DFT results

According to PBE+U, tetragonal Ca3FO4V (I4/mcm, No. 140) has a V/N of 13 Å^3/atom. At the DFT (PBEsol) level, orthorhombic CGeSi2 (Pmm2, No. 25) shows a V/N of 16 Å^3/atom. At the DFT-LDA level, tetragonal Se2Ti (P42/nmc, No. 137) (pressure: 4 GPa) shows a V/N of 19 Å^3/atom. Experimentally, Se2Ti (P-3m1) at ambient pressure has a volume of 21.60 Å³/atom (diffraction). According to rev-vdW-DF2, tetragonal O2SnZn (P4/nmm, No. 129) has a V/N of 15 Å^3/atom. At the PET-OMAD-S+D3(BJ) (machine-learned potential) level, trigonal GaIn3SSe3 (P3m1, No. 156) ((0001) in-plane biaxial strain of -1.6%) shows a V/N of 25 Å^3/atom. At the DFT (PBEsol) level, monoclinic Na2H3CO4F (P21/m, No. 11) ((010) in-plane biaxial strain of -1%) shows a V/N of 10 Å^3/atom. According to DFT (PBE), orthorhombic O6Pb2TiZr (Amm2, No. 38) has a V/N of 14 Å^3/atom. According to MACE-MPA-0 (machine-learned potential), B2 RuZr (Pm-3m, No. 221) has a V/N of 18 Å^3/atom. Measurements on it find a volume of 17.16 Å³/atom (diffraction). According to GFN1-xTB (tight binding), tetragonal N4NbTi3 (I4/mmm, No. 139) has a V/N of 9 Å^3/atom. According to SevenNet-0 (machine-learned potential), LiNbO3-type GeO3Zn (R3c, No. 161) has a V/N of 10 Å^3/atom. At the GFN1-xTB (tight binding) level, hexagonal MoS4W (P-6m2, No. 187) ((0001) in-plane biaxial strain of +2%) (remark: doubtful: it relaxed to a cell whose proportions differ from the given one's by over 8%) shows a V/N of 18 Å^3/atom. According to DFT-LDA, hexagonal Na3Sb has a V/N of 27 Å^3/atom. Experiment gives it a volume of 29.48 Å³/atom (diffraction).